epsilon-indium(II) selenide (space group P-6m2, hexagonal), ε_biax = +2% in the (0001) plane by PET-OMAD-S+D3(BJ) (machine-learned potential) => volume 28.0 Å³/atom
copper monoxide (CuO) (space group P4_2/mmc, tetragonal) by PET-MAD-S 1.6 (machine-learned potential) => volume 10.7 Å³/atom [lab value: CuO (C2/c): volume 10.11 Å³/atom (diffraction)]
In3PAs2 (space group P3m1, trigonal), -1% strain applied along the [0001] axis by PET-OMat-S (machine-learned potential) => volume 28.4 Å³/atom
NbMoN2 (space group P-3m1, trigonal), -3% strain applied along the [0001] axis by PBEsol => volume 10.0 Å³/atom
MoRuSe2Te2 (space group P2/m), at 1 GPa by PET-OMat-S (machine-learned potential) => volume 21.5 Å³/atom
antiperovskite Mn3GaC, ferromagnetically ordered by PBEsol => volume 10.7 Å³/atom [lab value: Mn3GaC (Pm-3m): volume 11.83 Å³/atom (diffraction)]
ordered Mg0.5Zn0.5O (space group R-3m, rhombohedral), ε_biax = -1.6% in the (0001) plane by LDA => volume 9.2 Å³/atom
CuSn3O4 (space group P4mm, tetragonal), ε_biax = +1% in the (001) plane by rev-vdW-DF2 => volume 16.9 Å³/atom